First-principles data

Within SevenNet-0 (machine-learned potential), ScCu2 (space group P6/mmm) (at 3 GPa) is found to have a cell volume per atom of 15.4 Å³ per atom.
Within WC, Ni$_2$Ge (space group Pnma, #62) (under biaxial strain of -3% in the (100) plane) is found to have a cell volume per atom of 11.5 Å³ per atom.
When unstrained K2CaC2O6 (R-3m) is measured, the volume is 13.76 Å³/atom (diffraction). K2CaC2O6 (space group R-3m) (+1.5% uniaxial strain along [1-100]) was studied in DFT (PBEsol), where its cell volume per atom equals 13.7 Å³ per atom.
ZnGeO$_3$ (space group R32, #155) was studied in DFT (PBEsol), where its cell volume per atom equals 9.9 Å³ per atom.